DFT results

MgLiVO4 (Cmcm, orthorhombic), at 5 GPa
functional: vdW-DF2
remark: without LO-TO splitting
top optical phonon: 879 cm-1

HfPdAgZn (F-43m, cubic)
functional: HSE06
remark: without LO-TO splitting
top optical phonon: 154 cm-1

Nb4N3 (R-3m, rhombohedral)
functional: PET-MAD-S 1.6 (machine-learned potential)
remark: without LO-TO splitting
top optical phonon: 487 cm-1

BeSe (P-3m1)
functional: rev-vdW-DF2
remark: without LO-TO splitting
top optical phonon: 501 cm-1
measured: BeSe (F-43m): highest zone-centre phonon 501 cm⁻¹ (film, Raman scattering)

AcLuSe3 (Cmcm)
functional: MACE-MPA-0 (machine-learned potential)
remark: without LO-TO splitting
top optical phonon: 200 cm-1

MoZn2Al (P4/mmm), +1.5% shear strain between [100] and [001]
functional: HSE06
remark: without LO-TO splitting
top optical phonon: 334 cm-1

Sr3PtO4 (I4/mmm)
functional: PBEsol
remark: without LO-TO splitting
top optical phonon: 682 cm-1

AlB2P3 (P3m1)
functional: SevenNet-0 (machine-learned potential)
remark: without LO-TO splitting
top optical phonon: 638 cm-1

Cd2HgZn3O6 (P3m1), on the lattice of Mg2HgZn3O6
functional: r2SCAN
remark: without LO-TO splitting
top optical phonon: 667 cm-1

RbNa2H3 (Immm, orthorhombic), uniaxially strained by +1.5% along [001], zero transverse strain
functional: r2SCAN
remark: without LO-TO splitting
top optical phonon: 869 cm-1

Ge9Sn5 (R3m)
functional: PET-OMAD-S (machine-learned potential)
remark: without LO-TO splitting
top optical phonon: 262 cm-1

PdV2O6 (P-1, triclinic), keeping the CuV2O6 lattice
functional: MACE-MPA-0 (machine-learned potential)
remark: without LO-TO splitting
top optical phonon: 870 cm-1

In2GaNAs2 (P3m1, trigonal)
functional: HSE06
remark: without LO-TO splitting
top optical phonon: 580 cm-1

SeO2 (P42/mbc), -2% biaxial strain in the (001) plane
functional: MACE-MPA-0+D3(BJ) (machine-learned potential)
remark: without LO-TO splitting
top optical phonon: 858 cm-1

GeSi5C5Sn (P3m1)
functional: PET-MAD-S 1.6 (machine-learned potential)
remark: without LO-TO splitting
top optical phonon: 909 cm-1

Zr2VFe3 (R-3m), at 8 GPa
functional: MACE-MPA-0 (machine-learned potential)
remark: without LO-TO splitting
top optical phonon: 309 cm-1

zinc tin antimonide (I-42d, tetragonal), biaxially strained by +3.6% in the (001) plane, cell otherwise fixed
functional: PET-OMAD-S (machine-learned potential)
remark: without LO-TO splitting
top optical phonon: 178 cm-1

cubic CaSiO3 perovskite (Pm-3m), +1.5% biaxial strain in the (110) plane
functional: CHGNet 0.3.0+D3(BJ) (machine-learned potential)
remark: without LO-TO splitting
top optical phonon: 639 cm-1

Mg4SSe2Te (P-4m2), -0.8% uniaxial strain along [110]
functional: r2SCAN
remark: without LO-TO splitting
top optical phonon: 345 cm-1

Ca2IrRhN2 (Pmmm, orthorhombic)
functional: PET-OMat-S (machine-learned potential)
remark: without LO-TO splitting
top optical phonon: 899 cm-1

gamma-CuTi-type TiAg
functional: PBEsol
remark: without LO-TO splitting
top optical phonon: 301 cm-1

BaMnAs (P4/nmm, tetragonal)
functional: r2SCAN+D3(BJ)
remark: doubtful: it relaxed to a cell whose proportions differ from the given one's by over 8%; without LO-TO splitting
top optical phonon: 210 cm-1

YNiCdSi2 (I-4m2, tetragonal)
functional: PBEsol
remark: without LO-TO splitting
top optical phonon: 474 cm-1

CaGeN (P4/nmm), +3% uniaxial strain along [001]
functional: HSE06
remark: without LO-TO splitting
top optical phonon: 713 cm-1